Computed values

| crystal | space group | case | method | remark | result | lab value |
|---|---|---|---|---|---|---|
| manganese diboride | No. 191 | keeping the NbB2 lattice | HSE06 | - | mean density of states in a window of roughly ±0.2 eV centred on E_F 0.259 states/eV per atom; spin polarization P close to the Fermi level 28.16 %; largest on-site spin moment 4.015 μB | unstrained MnB2 (P6/mmm): ordered moment 2.6 μB (powder, for Mn, neutron diffraction) |
| Ti3WO8 | No. 71 | - | mBEEF | - | calculated energy band gap 0.00 eV | - |
| Mg4Pb4Te3SSe4 | P1 | - | MN12-SX | - | calculated energy band gap 1.45 eV | - |
| Mn2Zr2CSi2 | I4/mmm | - | PBEsol | - | wavenumber of the lowest-lying optical phonon at the Brillouin zone centre (negative if imaginary) 137.1 cm-1 | - |
| HgZn4S2Te3 | Cm | -0.75% biaxial strain in the (001) plane | CHGNet 0.3.0+D3(BJ) (machine-learned potential) | - | energy difference ΔE with respect to the unstrained lattice 0.190 meV per atom; mean biaxial stress (tension positive) -0.165 GPa | - |
| Zr3Ni4Ge4 | No. 71 | under biaxial strain of -1.2% in the (001) plane | PBEsol | - | mean density of states in a window of roughly ±0.4 eV centred on E_F 0.440 states/eV per atom; energy difference ΔE with respect to the unstrained lattice 4.983 meV per atom; mean biaxial stress (tension positive) -4.332 GPa | - |
| TaNbCo4Mo2 | No. 115 | - | PET-OMat-S (machine-learned potential) | - | V/N 13.7 Å³ per atom | - |
| ordered Sr0.75Ca0.25Ag2 | No. 5 | at 1 GPa | PBEsol | - | V/N 23.5 Å³ per atom | - |
| MgRh4ZnGa2 | No. 123 | ordered P4/mmm structure with 33% unlike-atom pairs | r2SCAN | - | a-axis lattice constant 4.251 Å; lattice parameter c 6.058 Å; density ρ 9.718 g/cm3; mean nearest-neighbour distance 2.592 Å | - |
| Ge4SiC | No. 156 | under biaxial strain of -3% in the (0001) plane | PBEsol | - | mean density of states in a window of roughly ±0.2 eV centred on E_F 0.253 states/eV per atom; energy difference ΔE with respect to the unstrained lattice 18.21 meV per atom; mean biaxial stress (tension positive) -4.659 GPa | - |
| CaYPd4Si2P2 | No. 99 | - | LDA | - | mean density of states in a window of roughly ±0.2 eV centred on E_F 0.389 states/eV per atom | - |
| RhFe3 | No. 59 | - | LDA | - | mean density of states in a window of roughly ±0.2 eV centred on E_F 1.376 states/eV per atom; largest on-site spin moment 0.000 μB | - |
| ordered TiS0.2Se1.8 | No. 156 | keeping the Hf5SSe9 lattice | rVV10 | - | mean density of states in a window of roughly ±0.4 eV centred on E_F 0.629 states/eV per atom | - |
| xenon | No. 194 | at 6 GPa | rev-vdW-DF2 | doubtful | average electron effective mass 0.46 mₑ | - |
| TiInF6 | No. 166 | - | optPBE-vdW | - | calculated energy band gap 0.00 eV | - |
| PbZn2SnS4 | Pmmm | - | revTPSS | doubtful: it includes the strain energy of another functional's geometry | ΔE_f -0.35 eV/atom | - |
| NaCa3Ta2O9 | P-3m1 | - | r2SCAN | - | mean density of states in a window of roughly ±0.4 eV centred on E_F 0.514 states/eV per atom | - |
| H4Hg2N2BrCl | No. 25 | under biaxial strain of -1.2% in the (001) plane | HSE06 | - | longest H–X distance (X = first-shell neighbor) 1.022 Å; perpendicular strain ε_⊥ along the (001) normal 1.414 % | - |
| LuSiO | No. 166 | +3.38% shear, axes [11-20] and [1-100] | r2SCAN | - | directional harmonic mean hole mass ⟨1/m_h*⟩⁻¹ 0.613 mₑ; energy difference ΔE with respect to the unstrained lattice 4.098 meV per atom; τ_shear 2.396 GPa | - |
| UPt5Al2 | No. 139 | - | MACE-MPA-0 (machine-learned potential) | - | V/N 16.2 Å³ per atom | - |
| Ti3GaN2 | No. 194 | - | PBEsol | - | mean density of states in a window of roughly ±0.4 eV centred on E_F 0.472 states/eV per atom; isotropic shear modulus μ (Hill approximation) 130.9 GPa; aggregate Young's modulus Y (VRH) 321.0 GPa; elastic constant C11 363.8 GPa; elastic constant C12 88.82 GPa; elastic constant C13 129.8 GPa | - |
| MgZnSSe | R3m | -1% biaxial strain in the (10-10) plane | HSE06@PBE | - | calculated direct gap E_g,dir 2.989 eV | - |
| CaPt4In2Sn | R-3m | on the lattice of CaAu4In2Sn | PBEsol | doubtful | mean density of states in a window of roughly ±0.2 eV centred on E_F 0.398 states/eV per atom | - |
| C14H16Cl2N2O6 | No. 2 | - | r2SCAN+D3(BJ) | - | longest N–X distance (X = first-shell neighbor) 1.019 Å | - |